Calculated properties

| formula | symmetry | case | method | remark | result | observed |
|---|---|---|---|---|---|---|
| trigonal Ru2NiAl3 | #164 | +4.5% biaxial strain in the (0001) plane | GGA-PBEsol | - | volume per atom 13.5 Å^3/atom | - |
| delafossite AgInO2 | R-3m | - | r²SCAN | - | lowest zone-center optical phonon frequency (negative if imaginary) 80.80 cm⁻¹ | - |
| monoclinic K2ThCu2S4 | #12 | at 3 GPa | HSE | - | calculated direct gap Eg,dir 1.945 eV | K2ThCu2S4 (C2/m) at ambient pressure: optical gap 2.17 eV (at an unstated temperature, by optical spectroscopy) |
| orthorhombic ordered W0.5Mo0.5Pt | #65 | - | PBEsol+DMFT | - | maximum dynamically screened moment of a d shell in the paramagnetic state 0.138 Bohr magnetons; max. instantaneous d moment 1.749 Bohr magnetons; effective mass enhancement 1.055 | - |
| monoclinic Cu2CdSiS2Te2 | #5 | +2% uniaxial strain along [001] | HSE | - | volume per atom 23.6 Å^3/atom | - |
| ZnYAl4 | P-3m1 | - | WC | doubtful: it includes the strain energy of another functional's geometry | formation energy per atom -0.17 eV atom⁻¹ | - |
| orthorhombic ordered In0.8Al0.2P | #44 | - | MS-PBEl | - | harmonic average of the effective mass of holes over crystal directions 0.226 m₀ | - |
| orthorhombic NiGe | Pnma | -0.8% biaxial strain in the (010) plane | MACE-MPA-0 (machine-learned potential) | - | lowest zone-center optical phonon frequency (negative if imaginary) 93.10 cm⁻¹ | - |